With DFT (PBEsol), we obtain for ordered Sn₀.₄Ge₀.₆Se (C2/m, #12) (+2% biaxial strain in the (001) plane, other dimensions held) a calculated E_gap of 0.00 eV. When Sn0.4Ge0.6Se (Pnma) is measured, the band gap is 1.05 eV (nanostructure, diffuse reflectance).